- InFeMo (No. 107): RPBE cell volume per atom 16.4 Å³/atom
- ZnMgO2 (No. 166), uniaxial strain ε = -3% along [0001]: GW (G0W0@PBE) calculated lowest direct bandgap 5.014 eV; vs experiment: ZnMgO2 (alloy, P63mc): band gap 4.5 eV (film)
- AlBNAs (No. 160): HSE06@PBE calculated E_gap 0.96 eV
- Ga2FeMoGe2 (No. 115): PET-OMat-S (machine-learned potential) C44 58.69 GPa
- MnNa2Cl4 (No. 55): DFT-PBE harmonic mean of the directional hole effective masses 2.761 mₑ, largest local magnetic moment (spin contribution) 4.465 Bohr magnetons
- Sr2TiRuO6 (I4/m): MACE-MPA-0 (machine-learned potential) softest optical mode frequency at q = 0 (negative if unstable) 14.71 cm^-1
- Pt3In5Al (P3m1): DFT-PBEsol cell volume per atom 20.9 Å³/atom
- Cs2Sn2Cl3Br3 (P4mm): PET-OMAD-S+D3(BJ) (machine-learned potential) cell volume per atom 34.4 Å³/atom